First-principles data

| Crystal | Symmetry | System | Method | Result | lab value |
|---|---|---|---|---|---|
| LaW2MnO8 | P-1 | - | PBE+U | lattice parameter a 7.317 Å; b 7.634 Å; cell length c 7.768 Å | - |
| Pd₃Sn | P6̄m2, No. 187 | - | DFT (LDA) | lattice parameter a 3.004 Å; cell length c 8.287 Å; mass per unit volume 11.23 g cm⁻³; average distance from each atom to its closest neighbor 2.685 Å; minimum first-shell distance around Pd 2.667 Å; first-shell Pd bond distance (max.) 3.004 Å | - |
| HfO₈Si₂Zr | I4̄m2, No. 119 | under biaxial strain of -2% in the (110) plane | DFT-PBEsol | lattice parameter a 6.604 Å; cell length c 5.854 Å; mass per unit volume 5.910 g cm⁻³; average distance from each atom to its closest neighbor 1.705 Å; minimum first-shell distance around O 1.622 Å; first-shell O bond distance (max.) 1.623 Å | - |
| MoS₂Se₆W₃ | P3m1, No. 156 | - | rev-vdW-DF2 | lattice parameter a 3.268 Å; cell length c 25.80 Å; mass per unit volume 8.247 g cm⁻³; average distance from each atom to its closest neighbor 2.503 Å | - |
| Cs₂F₁₂LiMn₃ | R3̄m, No. 166 | - | PBE+U | lattice parameter a 7.586 Å; cell length c 17.49 Å | - |
| K2NiF4-type O₄SnSr₂ | I4/mmm, No. 139 | at 4 GPa | DFT-PBE | lattice parameter a 4.067 Å; cell length c 12.59 Å; mass per unit volume 5.709 g cm⁻³; average distance from each atom to its closest neighbor 2.143 Å; average nearest-neighbor distance at the 6-coordinate Sn site 2.047 Å | O4SnSr2 (K2NiF4 type, I4/mmm) at ambient pressure: a = 4.052, c = 12.58 Å |
| diamond (C) | - | - | DFT-PBEsol | lattice parameter a 3.555 Å; mass per unit volume 3.552 g cm⁻³; average distance from each atom to its closest neighbor 1.539 Å | a = 3.57 Å (diamond, experimental reference value), density = 3.51 g/cm³ (cubic) |
| Fe2Ni | I4/mmm | +1.6% biaxial strain in the (001) plane | DFT-PBE | lattice parameter a 2.529 Å; cell length c 10.92 Å; mass per unit volume 8.101 g cm⁻³; average distance from each atom to its closest neighbor 2.520 Å; minimum first-shell distance around Fe 2.520 Å; first-shell Fe bond distance (max.) 2.616 Å | - |
| paraelectric LiNbO₃ | R3̄c, No. 167 | under biaxial strain of -1.5% in the (0001) plane | DFT (LDA) | lattice parameter a 5.053 Å; cell length c 13.72 Å; mass per unit volume 4.854 g cm⁻³; average distance from each atom to its closest neighbor 1.898 Å; minimum first-shell distance around O 1.882 Å; first-shell O bond distance (max.) 1.963 Å | unstrained LiNbO3 (R-3c): a = 5.138, c = 13.499 Å (diffraction); unstrained LiNbO3 (trigonal, R3c): density = 4.64 g/cm³ (X-ray density) |
| ZnAl2SnO6 | P-3m1 | -2% biaxial strain in the (0001) plane | PBE+D3(BJ) | lattice parameter a 3.050 Å; cell length c 13.91 Å; mass per unit volume 4.948 g cm⁻³; average distance from each atom to its closest neighbor 1.885 Å; minimum first-shell distance around Zn 2.104 Å; first-shell Zn bond distance (max.) 2.104 Å | - |
| BiHf₂KO₆ | Amm2, No. 38 | under biaxial strain of +0.75% in the (100) plane | DFT-PBEsol | lattice parameter a 8.188 Å; b 5.792 Å; cell length c 5.933 Å; mass per unit volume 8.274 g cm⁻³; average distance from each atom to its closest neighbor 2.130 Å; minimum first-shell distance around Hf 2.010 Å | - |
| CNNbTa | P3m1, No. 156 | +1.5% [0001] uniaxial strain | DFT-PBEsol | lattice parameter a 3.212 Å; cell length c 5.965 Å; mass per unit volume 9.344 g cm⁻³; average distance from each atom to its closest neighbor 2.040 Å; minimum first-shell distance around C 2.038 Å; first-shell C bond distance (max.) 2.080 Å | - |
| BrSe | Aea2, No. 41 | at 2 GPa | rev-vdW-DF2 | lattice parameter a 16.07 Å; b 6.336 Å; cell length c 4.009 Å; mass per unit volume 5.171 g cm⁻³; average distance from each atom to its closest neighbor 2.495 Å; minimum first-shell distance around Br 2.526 Å | BrSe (Aea2): a = 14.069, b = 6.744, c = 5.309 Å (diffraction, on the paper's own axes) |
| Ag₂CrF₇Fe | Imma, No. 74 | - | PBE+U | lattice parameter a 7.467 Å; b 10.71 Å; cell length c 7.846 Å | - |
| Al₂In₃N₆Sc | P3m1, No. 156 | +4.5% [0001] uniaxial strain | DFT-PBEsol | lattice parameter a 3.345 Å; cell length c 17.16 Å; mass per unit volume 5.266 g cm⁻³; average distance from each atom to its closest neighbor 2.024 Å; minimum first-shell distance around In 2.120 Å; first-shell In bond distance (max.) 2.240 Å | - |
| AsPSnZn | I2₁2₁2₁, No. 24 | under biaxial strain of -3% in the (001) plane | DFT-PBE | lattice parameter a 5.626 Å; b 5.655 Å; cell length c 12.03 Å; mass per unit volume 5.035 g cm⁻³; average distance from each atom to its closest neighbor 2.440 Å; minimum first-shell distance around Zn 2.371 Å | - |
| MoPt₂Si₃ | Pmc2₁, No. 26 | +3% [100] uniaxial strain | DFT-r2SCAN | lattice parameter a 3.597 Å; b 9.107 Å; cell length c 5.461 Å; mass per unit volume 10.59 g cm⁻³; average distance from each atom to its closest neighbor 2.443 Å; minimum first-shell distance around Si 2.389 Å | MoPt2Si3 (Pmc21): a = 3.484, b = 9.151, c = 5.482 Å (293 K, diffraction, on the paper's own axes) |
| O₈ScTa₂Y | C2, No. 5 | - | DFT-PBE | lattice parameter a 6.899 Å; b 10.89 Å; cell length c 5.027 Å; mass per unit volume 7.248 g cm⁻³; average distance from each atom to its closest neighbor 1.963 Å; β (conventional cell) 130.8 degrees | - |
| CoSiV | Amm2, No. 38 | under biaxial strain of -1.5% in the (001) plane | DFT-PBEsol | lattice parameter a 7.155 Å; b 4.638 Å; cell length c 8.099 Å; mass per unit volume 6.819 g cm⁻³; average distance from each atom to its closest neighbor 2.359 Å; minimum first-shell distance around Co 2.217 Å | - |
| NaS₄ScY₂ | C2/m, No. 12 | +3% [010] uniaxial strain | DFT-PBE | lattice parameter a 12.61 Å; b 3.988 Å; cell length c 6.726 Å; mass per unit volume 3.729 g cm⁻³; average distance from each atom to its closest neighbor 2.702 Å; minimum first-shell distance around Na 2.749 Å | - |
| Al₂GaInP₄ | Pm, No. 6 | Pm ordering, 62% unlike pairs | DFT-PBEsol | lattice parameter a 6.456 Å; b 3.920 Å; cell length c 6.796 Å; mass per unit volume 3.498 g cm⁻³; average distance from each atom to its closest neighbor 2.379 Å | - |
| NbSi₄Ti₂Zr | Pmmm, No. 47 | +1.6% [001] uniaxial strain | DFT-PBEsol | lattice parameter a 3.603 Å; b 4.429 Å; cell length c 7.706 Å; mass per unit volume 5.296 g cm⁻³; average distance from each atom to its closest neighbor 2.607 Å; minimum first-shell distance around Nb 2.690 Å | - |
| AgZr₂ | I4/mmm, No. 139 | at 6 GPa | DFT-PBEsol | lattice parameter a 3.123 Å; cell length c 12.02 Å; mass per unit volume 8.220 g cm⁻³; average distance from each atom to its closest neighbor 2.945 Å; minimum first-shell distance around Zr 2.945 Å; first-shell Zr bond distance (max.) 3.123 Å | AgZr2 (C11b, I4/mmm) at ambient pressure: a = 3.253 Å |
| Al₂Fe₂O₉Sb₂ | Pbam, No. 55 | - | PBE+U | lattice parameter a 8.084 Å; b 8.256 Å; cell length c 5.926 Å | - |
| KAu3S2 | C2/m | - | DFT-PBE | lattice parameter a 19.24 Å; b 4.474 Å; cell length c 8.711 Å; mass per unit volume 6.795 g cm⁻³; average distance from each atom to its closest neighbor 2.501 Å; β (conventional cell) 115.2 degrees | - |
| C₂GeSi₂Sn | Imm2, No. 44 | - | DFT-r2SCAN | lattice parameter a 3.113 Å; b 11.48 Å; cell length c 4.973 Å; mass per unit volume 5.074 g cm⁻³; average distance from each atom to its closest neighbor 2.047 Å | - |
| NbP | P6̄m2, No. 187 | at 2.5 GPa | DFT-PBEsol | lattice parameter a 3.272 Å; cell length c 3.315 Å; mass per unit volume 6.692 g cm⁻³; average distance from each atom to its closest neighbor 2.513 Å; average nearest-neighbor distance at the 6-coordinate Nb site 2.513 Å | NbP (tetragonal, I41md) at ambient pressure: density = 6.5 g/cm³ (298 K) |
| Al₂C₄Mo₃Nb₃ | P3̄m1, No. 164 | -0.5% [112̄0] uniaxial strain | DFT-PBE | lattice parameter a 3.080 Å; cell length c 18.94 Å; mass per unit volume 7.157 g cm⁻³; average distance from each atom to its closest neighbor 2.259 Å; minimum first-shell distance around Al 2.801 Å; first-shell Al bond distance (max.) 3.080 Å | - |
| LaCeO3 | P3m1 | +1.6% biaxial strain in the (0001) plane | DFT-PBEsol | lattice parameter a 3.913 Å; cell length c 5.882 Å; mass per unit volume 6.962 g cm⁻³; average distance from each atom to its closest neighbor 2.385 Å; minimum first-shell distance around La 2.365 Å; first-shell La bond distance (max.) 2.671 Å | - |
| OTe₂Y₂ | P6̄m2, No. 187 | - | DFT-r2SCAN | lattice parameter a 4.003 Å; cell length c 10.01 Å; mass per unit volume 5.366 g cm⁻³; average distance from each atom to its closest neighbor 2.732 Å; minimum first-shell distance around Te 3.012 Å; first-shell Te bond distance (max.) 3.074 Å | - |
| Al₃B₅N₈ | Pm, No. 6 | - | rev-vdW-DF2 | lattice parameter a 7.752 Å; b 2.673 Å; cell length c 8.783 Å; mass per unit volume 2.405 g cm⁻³; average distance from each atom to its closest neighbor 1.525 Å; β (conventional cell) 110.4 degrees | - |
| LaMnSi | P4/nmm | spins ferromagnetic | DFT-PBEsol | lattice parameter a 3.978 Å; cell length c 7.500 Å; mass per unit volume 6.209 g cm⁻³; average distance from each atom to its closest neighbor 2.599 Å | LaMnSi (P4/nmm): a = 4.181 Å |